UAsSe (P4/nmm): theory against experiment

Density
- calculated, DFT-PBE: 9.74 g/cm³
- calculated, DFT (r2SCAN): 9.37 g/cm³
- calculated, DFT-PBEsol: 10.38 g/cm³
- calculated, r2SCAN+rVV10: 9.52 g/cm³
- experiment: 9.831 g/cm³ (PbFCl type, X-ray diffraction)

Lattice constant c
- calculated, DFT-PBEsol: 8.164 Å
- experiment: 8.371 Å (PbFCl type, X-ray diffraction)
- experiment: 8.422 Å (ZrSiS type)

Net moment
- calculated, DFT-PBEsol: 0.751 μB/atom
- calculated, TASK: 0.843 μB/atom
- calculated, PBEsol+SOC: 0.574 μB/atom
- calculated, WC: 0.751 μB/atom
- calculated, N12: 0.81 μB/atom
- calculated, DFT (r2SCAN): 0.882 μB/atom
- calculated, DFT-PBE: 0.813 μB/atom
- calculated, BEEF-vdW: 0.836 μB/atom
- calculated, mBEEF: 0.873 μB/atom
- calculated, optB86b-vdW: 0.781 μB/atom
- calculated, MN12-SX: 0.893 μB/atom
- calculated, AM05: 0.733 μB/atom
- calculated, DFT (LDA): 0.714 μB/atom
- calculated, hybrid DFT (HSE06): 0.886 μB/atom
- experiment: 0.43 μB (saturation moment per atom, 4.2 K, spontaneous moment from easy-axis magnetisation)